formula & space group & system & functional & remark & result & observed \\
\hline
rhombohedral Al$_4$CuO$_8$Sc & R3m & - & AM05 & - & cell volume per atom 9.8 Å³ per atom & - \\
rhombohedral Pb$_3$S$_4$Sb$_2$Te$_2$ & R$\bar{3}$m & - & DFT-LDA & - & ΔE$_f$ -0.43 eV/atom & - \\
L12 Pd$_3$Sn & - & - & HISS & - & cell volume per atom 15.9 Å³ per atom & volume 15.61 Å³/atom (diffraction) \\
tetragonal GeSnTe & P4/nmm & - & MACE-MPA-0 (machine-learned potential) & - & Hill-averaged shear modulus G$_H$ 10.20 GPa; Young's modulus (Voigt–Reuss–Hill average) 26.91 GPa; elastic tensor component C$_{11}$ 56.16 GPa; elastic tensor component C$_{12}$ 31.40 GPa; elastic tensor component C$_{13}$ 13.52 GPa; elastic tensor component C$_{33}$ 24.05 GPa & - \\
BaIn2 & Fd-3m & - & SevenNet-0 (machine-learned potential) & - & ΔE$_f$ -0.47 eV/atom & - \\
hexagonal Cd$_3$SeTe$_2$ & P6$_3$mc & - & GGA-PBEsol & without LO-TO splitting & highest optical phonon frequency at Γ 189 cm^-1 & - \\
monoclinic BeCdTe$_3$Zn & Cc & - & HSE & - & calculated E$_g$^dir 2.502 eV & - \\
orthorhombic BaNi$_3$O$_4$ & Cmmm & - & GGA-PBEsol & without LO-TO splitting & highest optical phonon frequency at Γ 611 cm^-1 & - \\
cubic PdRuSi & F$\bar{4}$3m & - & PET-OMat-S (machine-learned potential) & - & speed of sound (longitudinal, polycrystalline) 5.608 km/s; transverse elastic wave velocity in the polycrystal 2.747 km/s; Debye temperature from elastic constants 371.6 K & - \\
AgGa3As2S2 & P-4m2 & - & LC-ωPBE & - & calculated E$_g$^dir 6.110 eV & - \\
orthorhombic ordered Zn$_{0.2}$Hg$_{0.8}$S$_{0.2}$Se$_{0.8}$ & Imm2 & - & PET-MAD-S 1.6 (machine-learned potential) & - & lowest zone-center optical phonon frequency (negative if imaginary) 14.67 cm^-1 & - \\
tetragonal Cd$_2$PbPtSr & I4mm & - & GGA-PBEsol & - & lowest zone-center optical phonon frequency (negative if imaginary) 49.23 cm^-1 & - \\
monoclinic ordered In$_{0.25}$Ga$_{0.75}$Te$_{0.25}$Se$_{0.25}$S$_{0.5}$ & Cm & - & r2SCAN+D3(BJ) & - & calculated electronic band gap 1.05 eV & - \\
pyrite-type GeN$_2$ & Pa$\bar{3}$ & under biaxial strain of +1.5% in the (001) plane & HSE & - & calculated E$_g$^dir 4.053 eV & - \\
cubic AgF$_6$Rb$_2$Rh & Fm$\bar{3}$m & - & GGA-PBEsol & - & calculated electronic band gap 1.27 eV & - \\
monoclinic O$_6$PbSr$_2$Zr & Pm & - & SevenNet-0 (machine-learned potential) & - & Hill-averaged shear modulus G$_H$ 21.56 GPa; Young's modulus (Voigt–Reuss–Hill average) 57.32 GPa; Poisson's ratio (Hill) 0.329; speed of sound (longitudinal, polycrystalline) 4.187 km/s; transverse elastic wave velocity in the polycrystal 2.113 km/s; Debye temperature from elastic constants 261.7 K & - \\
TiIrRuGe & I-4m2 & - & r²SCAN & - & density of states within about 0.2 eV of the Fermi energy 0.291 states/eV per atom; mean carrier speed at the Fermi energy 6.175 10⁵ m/s & - \\
tetragonal In$_2$Te$_5$ & I4/m & - & PET-OMAD-S (machine-learned potential) & - & Hill-averaged shear modulus G$_H$ 15.86 GPa; Young's modulus (Voigt–Reuss–Hill average) 38.50 GPa; elastic tensor component C$_{11}$ 42.59 GPa; elastic tensor component C$_{12}$ 7.90 GPa; elastic tensor component C$_{13}$ 12.39 GPa; elastic tensor component C$_{33}$ 53.21 GPa & - \\
monoclinic Br$_2$ClHRb$_4$ & P2/m & -3% uniaxial deformation along [001], cell otherwise fixed & GGA-PBEsol & - & strain-induced change in total energy 2.471 meV atom⁻¹; uniaxial stress (+ tensile, − compressive) -0.760 GPa & - \\
tetragonal HfPdZr$_2$ & P4/mmm & - & SevenNet-0 (machine-learned potential) & - & lowest zone-center optical phonon frequency (negative if imaginary) 27.88 cm^-1 & - \\
orthorhombic Ca$_2$NiRhZn & Imm2 & under an applied pressure of 6 GPa & r2SCAN+rVV10 & - & cell volume per atom 17.9 Å³ per atom & - \\
cubic CdCuPd$_2$ & Fm$\bar{3}$m & constrained to the ZnPd$_2$Cu lattice & r2SCAN+rVV10 & - & density of states within about 0.2 eV of the Fermi energy 0.182 states/eV per atom; mean carrier speed at the Fermi energy 9.777 10⁵ m/s & - \\
eta-AuSn$_4$ & Ccce & - & HSE & - & lowest zone-center optical phonon frequency (negative if imaginary) 33.44 cm^-1 & - \\
monoclinic Cu$_2$GeMgSeTe$_3$ & Cm & - & PET-MAD-S 1.6+D3(BJ) (machine-learned potential) & - & lowest zone-center optical phonon frequency (negative if imaginary) 51.77 cm^-1 & - \\
triclinic ordered YClI$_{0.5}$Br$_{1.5}$ & P1 & - & rVV10 & doubtful & average electron effective mass 1.17 m₀ & - \\
tetragonal CaGeLa$_2$N & P4/mmm & - & PET-MAD-S 1.6 (machine-learned potential) & - & ΔE$_f$ -1.05 eV/atom & - \\
tetragonal ordered In$_{0.4}$Ga$_{0.4}$Al$_{0.2}$P & I$\bar{4}$m2 & - & GGA-PBEsol & - & average electron effective mass 0.14 m₀ & - \\
Pt3S4Te2 & C2/m & - & HSE06+D3(BJ) & doubtful: it relaxed to a cell whose proportions differ from the given one's by over 8% & ΔE$_f$ -0.46 eV/atom & - \\
tetragonal Au$_2$CuSbSe$_4$ & I$\bar{4}$2m & under an applied pressure of 1.5 GPa & r²SCAN & - & density of states within about 0.2 eV of the Fermi energy 0.401 states/eV per atom & - \\
TaMo7 & Im-3m & - & GGA-PBEsol & - & bulk modulus B$_0$ 273 GPa & - \\
MoCu5 & Cmmm & on the lattice of MoNi5 & GGA-PBEsol & without LO-TO splitting & highest optical phonon frequency at Γ 293 cm^-1 & - \\
hcp Ru & P6$_3$/mmc & -1% [1$\bar{1}$00] uniaxial strain & GGA-PBEsol & - & cell volume per atom 13.2 Å³ per atom & unstrained Ru (P63/mmc): volume 13.57 Å³/atom (diffraction) \\